Ge1 O8 Si3 (Pmmm, #47), uniaxial strain ∥ [100]: +0.5% | r²SCAN | directionally averaged hole effective mass (harmonic mean) 1.260 m_0 | E_strained − E_unstrained 0.319 meV/atom | axial stress under uniaxial loading (tensile positive) 2.904 GPa
Ta3AlC2 MAX phase, uniaxial strain ∥ [0001]: +1% | r²SCAN | average transverse strain -0.225 %
Al2 N6 Sc3 Y1 (Pmm2, #25) | MACE-MPA-0 (machine-learned potential) | volume 11 Å³/atom
Hf1 Mo1 N3 Ti1 (P3m1, #156) | PET-OMAD-S (machine-learned potential) | B0 253 GPa
BaMnSb2 (I4/mmm) | MACE-MPA-0 (machine-learned potential) | volume 31 Å³/atom; vs lab value: volume 31.22 Å³/atom (diffraction)
delta-AuSn (P63/mmc), -1% uniaxial strain along [11-20] | PET-MAD-S 1.6 (machine-learned potential) | E_strained − E_unstrained 0.436 meV/atom | axial stress under uniaxial loading (tensile positive) -0.585 GPa
wurtzite InAs (P63mc) | HSEsol | calculated min. direct gap 0.373 eV; vs lab value: InAs (wurtzite, P63mc): band gap 0.48 eV (nanostructure, 10 K, polarized photocurrent spectroscopy)
Cd3ZnTe2Se2 (Pm), -2.25% biaxial strain in the (001) plane | GGA-PBEsol | longest Se–neighbour distance in the first coordination sphere 2.651 Å | out-of-plane strain normal to (001) 2.302 %